NiPSe3 (space group C2/m), +3.6% biaxial strain in the (001) plane
functional: optB86b-vdW
remark: not the ground state
calculated bandgap energy: 0.00 eV
experiment: unstrained NiPSe3 (C2/m): optical gap 1.2 eV

orthorhombic ordered Si₀.₅Ge₀.₁₂₅Sn₀.₃₇₅ (space group Cmm2, orthorhombic)
functional: r2SCAN+SOC
calculated bandgap energy: 0.00 eV

monoclinic Ag₃SnF₇ (silver tin fluoride) (space group Cm, monoclinic)
functional: PBE0
calculated bandgap energy: 3.45 eV

rhombohedral BiAlO₃ (space group R3c, rhombohedral), +1.6% biaxial strain in the (11-20) plane
functional: optB88-vdW
calculated bandgap energy: 2.57 eV

rhombohedral ordered Hg₀.₃₇₅Cd₀.₆₂₅S (space group R3m, rhombohedral)
functional: AM05
calculated bandgap energy: 0.33 eV

cubic RhAsSe (space group P2₁3, cubic), +1.5% biaxial strain in the (111) plane, other dimensions held
functional: HSE
calculated bandgap energy: 1.36 eV

HfTaW2Mo4 (space group P4/mmm)
functional: HISS
calculated bandgap energy: 0.00 eV

monoclinic AlBN₂ (space group Pm, monoclinic), +3.6% biaxial strain in the (100) plane
functional: HSE
calculated bandgap energy: 2.69 eV

monoclinic PbS (lead sulphide) (space group P2₁/m, monoclinic), at 3 GPa
functional: HSE
calculated bandgap energy: 1.01 eV
experiment: PbS (phase not stated) at ambient pressure: band gap 0.41 eV (bulk crystal)

hexagonal TiMoCAs (space group P-6m2, hexagonal), on the lattice of TiNbCAs
functional: HSE
calculated bandgap energy: 0.00 eV

ErPtBi (space group F-43m), -2% biaxial strain in the (001) plane
functional: HSEsol
calculated bandgap energy: 0.00 eV

HfTaV2Ge2 (space group P4mm)
functional: HSE
calculated bandgap energy: 0.00 eV

hexagonal Hf₄AsGaN₂ (space group P-6m2, hexagonal), on the lattice of Hf4AuGaN2
functional: HSE
calculated bandgap energy: 0.00 eV

ZrPtSTe3 (space group Pm)
functional: HSE06+D3(BJ)
calculated bandgap energy: 0.00 eV

cubic intermetallic MoZn₃ (space group Pm-3m, cubic)
functional: r²SCAN
calculated bandgap energy: 0.00 eV

monoclinic ordered Al₂Hf₀.₅Zr₀.₅N₂ (space group P2/m, monoclinic)
functional: HSE06+D3(BJ)
calculated bandgap energy: 0.00 eV

orthorhombic Cs₂AgCl (cesium silver chloride) (space group Cmcm, orthorhombic)
functional: HSE
calculated bandgap energy: 0.00 eV

tetragonal Sr₃Sc₂O₆ (strontium scandium oxide) (space group I4/mmm, tetragonal), -2.4% biaxial strain in the (001) plane
functional: HSE
calculated bandgap energy: 3.95 eV

alpha-zinc pyrovanadate, +1% biaxial strain in the (001) plane
functional: HSE
calculated bandgap energy: 4.08 eV

rhombohedral AuSn₂Sb (gold tin antimonide) (space group R-3m, rhombohedral), +3% biaxial strain in the (0001) plane
functional: AM05
calculated bandgap energy: 0.00 eV

WSSe (space group R3m), at 6 GPa
functional: rev-vdW-DF2
calculated bandgap energy: 0.62 eV
experiment: WSSe (R3m): optical gap 1.77 eV (film, 1 layer, 295 K, micro-photoluminescence peak)

trigonal ordered Sn₀.₀₆₂₅Ge₀.₇₅Si₀.₁₈₇₅ (space group P3m1, trigonal), +3% biaxial strain in the (0001) plane, other dimensions held
functional: HISS
calculated bandgap energy: 0.29 eV

BeCd2ZnS4 (space group R3m)
functional: MGGAC
calculated bandgap energy: 2.54 eV

IrGaAl2 (space group Cmcm)
functional: HISS
calculated bandgap energy: 0.00 eV